DFT results

compound	symmetry	system	method	remark	result	lab value
elpasolite Cs2NaScCl6	-	titanium substitutional on scandium, 1 out of 4	HSE03	-	calculated energy gap between occupied and unoccupied states 2.485 eV; cell spin magnetic moment 1 μB; maximum spin magnetic moment on a single atom 0.887 μB	-
MoNbS4	#187	neutral vacancy on the niobium sublattice, referenced to the elemental phases, 24 atoms per supercell, biaxial ε∥ = -1.2% in (0001)	PET-MAD-S 1.6 (machine-learned potential)	doubtful: it includes the strain energy of another functional's geometry	formation enthalpy 5.74 eV	-
IrSeTe	#146	neutral vacancy on the tellurium sublattice (site 1 of 2), relative to the pure elements, supercell of 24 atoms	PET-OMat-S (machine-learned potential)	-	formation enthalpy 1.38 eV	-
HfTaSe4	P2/m	sheet, 1 layer	PBE+D3(BJ)	-	average DOS within approximately ±0.2 eV of the Fermi level 0.366 states/eV per atom	-
InGaSe2	P3m1	P substituting for Se (site 3 of 4), 25% P	HSE06+D3(BJ)	-	calculated energy gap between occupied and unoccupied states 0.000 eV	-
WGeSi	#38	neutral silicon-on-germanium antisite defect (next to 2 Ge, 3 Si and 5 W), relative to the pure elements, supercell of 24 atoms	r2SCAN+SOC	doubtful: it includes the strain energy of another functional's geometry	formation enthalpy -0.63 eV	-
MgCd5S6	#157	-	B3LYP	-	calculated VBM–CBM gap 2.83 eV	-
SnHfGeSiO8	#3	-	SevenNet-0 (machine-learned potential)	-	heat of formation -2.27 eV atom⁻¹	-
InTe	#194	zinc substitutional on indium, 1 out of 16	r2SCAN+rVV10	doubtful: it includes the strain energy of another functional's geometry	substitutional energy 0.53 eV	-
Ti3Co2NiSiGe2	Pm	-	vdW-DF-cx	doubtful: it includes the strain energy of another functional's geometry	alloy formation enthalpy from the Amm2 parent compounds Ti3Co2NiSi3 and Ti3Co2NiGe3 3.496 meV/atom	-
TiTaSi4	#22	aluminum substitutional on silicon (14-fold site), 1 out of 24	PBEsol	-	substitutional energy 0.35 eV	-
RbBr	#71	strontium substitutional on rubidium, +3% equibiaxial strain parallel to (110), Sr doping level 12.5%	PBE	-	lattice parameter a 4.868 angstrom; lattice constant b 5.112 angstrom; c 7.229 angstrom; average nearest-neighbor distance at the 6-coordinate dopant site 3.165 angstrom; change in average atomic volume 0.365 %	-
Y3Th	Pm-3m	-	LDA	-	average DOS within approximately ±0.4 eV of the Fermi level 1.558 states/eV per atom	-
rock-salt SrSe	-	-	PBEsol	-	polycrystalline longitudinal sound velocity 4.268 km/s; speed of sound (shear waves, polycrystal) 2.511 km/s; Debye temperature ΘD from the average sound velocity 267.1 K	-
CdSnSi2O7	#5	indium substitutional on silicon, 1 out of 6	PBEsol	doubtful	substitutional energy 6.97 eV	-
bcc V	-	(110) slab, slab thickness = 10.5 Å	PBEsol	-	work function 4.87 eV	V (Im-3m): work function 4.44 eV (contact potential)
MgZnTe2	#156	(11-20) slab, slab thickness = 8.9 Å	HSE06@PBE	-	calculated VBM–CBM gap 2.97 eV	-
SrPbF4	#166	(11-20) slab, slab thickness = 4.1 Å	PBE	-	E_vac − E_VBM 6.46 eV	-
wurtzite GaP	#186	(10-10) slab, slab thickness = 16.6 Å	PBEsol	-	electron affinity 3.90 eV	GaP (F-43m): electron affinity 3.7 eV
TaNbC2	#123	titanium substitutional on niobium, 1 out of 8	SevenNet-l3i5 (machine-learned potential)	-	substitutional energy -1.10 eV	-
HfVGe	-	(001) film, about 7 Å thick (on the ordered crystal's own axes), with Pb for the outermost Ge	PBE	-	average DOS within approximately ±0.2 eV of the Fermi level 1.472 states/eV per atom	-
Sr2ZrRuO6	#87	-	LDA	-	magnetization M 0.19 μB/atom	-
CdZnTe2	#160	aluminum substitutional on cadmium, 25% Al doping	r2SCAN	-	lattice parameter a 4.457 angstrom; c 22.15 angstrom; average nearest-neighbor distance at the 4-coordinate dopant site 2.713 angstrom; change in average atomic volume -0.251 %	-
RuPdZnPb	#99	(110) slab, slab thickness = 9.1 Å	rev-vdW-DF2	-	average DOS within approximately ±0.2 eV of the Fermi level 0.555 states/eV per atom	-
BaNa2S2	P-3m1	(11-20) surface, 11.4 Å film	HSE06@PBE	-	E_vac − E_VBM 5.06 eV	-
Cu2In2SSe3	C2	Cl substituting for Se (site 1 of 2), 16.7% Cl	LDA	-	lattice parameter a 12.87 angstrom; lattice constant b 5.626 angstrom; c 5.668 angstrom; average nearest-neighbor distance at the 4-coordinate dopant site 2.597 angstrom; change in average atomic volume 1.197 %	-
hexagonal close-packed Pd	-	(10-10) slab, slab thickness = 7.1 Å	PET-OMat-S (machine-learned potential)	-	surface energy 1.27 J/m^2	Pd (fcc, Fm-3m): mean surface energy 2.1 J/m²
HfZrSe2Te2	#10	neutral vacancy on the zirconium sublattice, 24 atoms/cell	PBEsol	-	mean radial displacement of the defect's first coordination shell (positive outward) 0.041 angstrom; largest atomic shift in the host crystal 0.378 angstrom	-
alpha-AgAlO2	-	-	PBE	-	calculated largest energy gap near the Fermi level 1.405 eV; calculated energy gap between occupied and unoccupied states 1.405 eV	optical gap 3.6 eV (powder, diffuse reflectance)
PtTe2	-	P substituting for Te in a sheet, 4.17% P	LDA	-	calculated energy gap between occupied and unoccupied states 0.000 eV	-
In3PAsSb	Imm2	(100) surface, 4.4 Å film	PBEsol	doubtful: it includes the strain energy of another functional's geometry	surface energy 0.47 J/m^2	-
M'-type YTaO4	-	(010) slab, slab thickness = 5.4 Å	PBE	-	calculated VBM–CBM gap 4.68 eV	bulk YTaO4 (P2/c): band gap 5.1 eV (powder, absorption edge and luminescence excitation)